Calculations on Rb2OsNbO6 [R-3m] with r2SCAN yield a magnetic moment per atom of 0.00 μB per atom.

Calculations on Hf$_3$O$_4$F$_4$ [Cmmm] with HSE06 yield a calculated band-gap energy of 6.01 eV.

Calculations on KNa$_2$NiO$_2$ [I4/mmm] with r2SCAN yield a maximum local magnetic moment of 0.81 Bohr magnetons, a magnetisation μ$_{0M}$ of 0.00 T and an energy advantage of parallel spin alignment over the best alternative arrangement of -177 meV per magnetic atom.

With r2SCAN, we obtain for Y2PtAuBi2 [P-4m2] (no spin) a volume per atom of 26.2 Å³ per atom.

Calculations on CsK$_2$Sb [Fm$\bar{3}$m] with HSE06 yield a calculated direct band gap of 1.77 eV. When CsK2Sb (Fm-3m) is measured, the band gap is 1.0 eV (cubic, AlCu2Mn type, p-type).

Calculations on LiO3 [Cm] with r2SCAN yield a mass density of 2.43 g/cc, an energy relative to competing phases of 144 meV/atom and an atomisation energy per atom of 3.16 eV per atom.

Calculations on Cs$_2$CrI$_3$Br [Pmn2$_1$] with r²SCAN+U (remark: the magnetic order is undecided) yield a maximum local magnetic moment of 3.59 Bohr magnetons, a magnetisation μ$_{0M}$ of 0.00 T and an energy advantage of parallel spin alignment over the best alternative arrangement of 0.0 meV per magnetic atom.

Calculations on BF3 [P3121] with optB86b-vdW yield a volume per atom of 13.4 Å³ per atom. Experiment gives BF3 (P-1) a volume of 14.54 Å³/atom (diffraction).

With PBE, we obtain for NbMoB [Fmmm] a volume per atom of 13.0 Å³ per atom.

With r²SCAN+U+rVV10, we obtain for O3-KCrO$_2$ a formation energy from the elements of -2.16 eV per atom.

With r2SCAN, we obtain for Mn$_2$VF$_6$ [C2/m] a mass density of 3.96 g/cc, an energy relative to competing phases of 2 meV/atom and an atomisation energy per atom of 4.76 eV per atom.

With r²SCAN+U, we obtain for Sr3FeMoO7 (strontium iron molybdenum oxide) [I4mm] a formation energy from the elements of -2.64 eV per atom.

With r²SCAN+rVV10, we obtain for CdMn$_4$Se$_5$ [I$\bar{4}$] an energy relative to competing phases of 23 meV/atom.

Calculations on rhombohedral BiAlO3 [R3c] with HSE06 yield a calculated band-gap energy of 3.96 eV.

Calculations on SrRh$_4$SbAs$_2$ [P4/mmm] (spin-restricted) with r2SCAN yield a compression modulus of 99 GPa.

With r2SCAN, we obtain for ThNi2H4 [P6/mmm] a volume per atom of 9.5 Å³ per atom.

Calculations on K3VO3S [P21/m] with HSE06 yield a calculated band-gap energy of 4.34 eV.

With r2SCAN, we obtain for Ir$_3$PbBi$_2$ [P6/mmm] a magnetic moment per atom of 0.00 μB per atom.

Calculations on Ni$_3$TeO$_6$ [Cc] with r²SCAN+U yield a magnetic moment per atom of 0.20 μB per atom.

With r2SCAN, we obtain for Mn$_4$Ni$_3$Cu$_3$Si$_2$ [C2/m] a formation energy from the elements of -0.33 eV per atom.

Calculations on Cs3MnH5 (cesium manganese hydride) [I4/mcm] with r2SCAN yield a spin polarisation of the current along its most favourable direction of 0.0 %, a largest altermagnetic splitting between spin-up and spin-down bands of 0.00 eV and an average altermagnetic spin splitting of 0.000 eV.

With r²SCAN+rVV10, we obtain for KCr$_3$As$_3$ [P2$_1$/m] a mass density of 4.58 g/cc, an energy relative to competing phases of 122 meV/atom, an atomisation energy per atom of 3.34 eV per atom and a density of states at the Fermi level of 0.31 per eV per atom.

With r²SCAN+rVV10, we obtain for Eu$_2$SiO$_4$ [C222$_1$] a magnetic moment per atom of 2.00 μB per atom. Experiment gives Eu2SiO4 (orthorhombic, Pnma) a saturation moment per atom of 1.71 μB (powder, 0 K).

With r2SCAN, we obtain for KPt(PO$_4$)$_2$ [C2/m] a volume per atom of 13.7 Å³ per atom.

Calculations on BaSr$_2$B$_2$N$_4$ [I4/mmm] with r²SCAN+rVV10 yield a magnetic moment per atom of 0.00 μB per atom.

Calculations on Na2Fe5O8 [P-4] with r2SCAN yield a maximum local magnetic moment of 3.51 Bohr magnetons, a magnetisation μ$_{0M}$ of 0.24 T, an absolute value of the spin polarization at E$_F$ of 18 % and an energy advantage of parallel spin alignment over the best alternative arrangement of -361 meV per magnetic atom.

Calculations on TaW$_3$SiP [C2] with r2SCAN yield a magnetic moment per atom of 0.00 μB per atom.

With r2SCAN, we obtain for ThNF [P4/nmm] a magnetic moment per atom of 0.00 μB per atom.

Calculations on antiperovskite MnFe$_3$N with r2SCAN yield a formation energy from the elements of -0.08 eV per atom.

Calculations on Mn$_2$PdAu$_2$ [I4/mmm] with r2SCAN yield a mass density of 12.57 g/cc, an energy relative to competing phases of 28 meV/atom, an atomisation energy per atom of 3.85 eV per atom and a density of states at the Fermi level of 0.35 per eV per atom.

With r²SCAN+rVV10, we obtain for TaO$_2$Cl$_2$ [P$\bar{1}$] a magnetic moment per atom of 0.00 μB per atom.

Calculations on La$_2$Fe$_5$Ge$_2$ [R$\bar{3}$m] with r2SCAN yield a magnetic moment per atom of 0.46 μB per atom.